compound; symmetry; case; functional; remark; average volume per atom [Å3/atom]; expt.
Cd3SnSe2Te2; Pmmm; -; r2SCAN; -; 26.6; -
CoMnP; P-62m, no. 189; -; PBEsol; -; 10.8; CoMnP (Pnma): volume = 11.64 Å³/atom (diffraction)
hexagonal diamond elemental tin; -; -; PET-MAD-S 1.6 (machine-learned potential); -; 35.5; Sn (I41/amd): volume = 27.05 Å³/atom (diffraction)
Sn3Si7; R3m, no. 160; -; PBEsol; -; 24.0; -
CdIBr; P4/nmm, no. 129; -; PBE; -; 33.1; -
HfTi2N3; P-3m1, no. 164; -1% uniaxial strain along [0001]; PET-OMat-S (machine-learned potential); -; 10.3; -
h-boron nitride; P63/mmc, no. 194; -; GFN1-xTB (tight binding); -; 9.2; volume = 9.04 Å³/atom (diffraction)
WMoS4; P-6m2, no. 187; -; SevenNet-0+D3(BJ) (machine-learned potential); -; 17.2; -
Au2In; Amm2; +1.5% biaxial strain in the (001) plane; PET-MAD-S 1.6 (machine-learned potential); -; 19.7; -
tetragonal zirconium(IV) oxide; -; -; SevenNet-l3i5 (machine-learned potential); -; 11.7; volume = 11.13 Å³/atom (diffraction)
CoCrO4; Cmcm; -; PBE; doubtful; 11.8; volume = 11.92 Å³/atom (diffraction)
glaserite-type K3NaSe2O8; P-3m1; -; LAK; -; 15.5; volume = 16.29 Å³/atom (diffraction)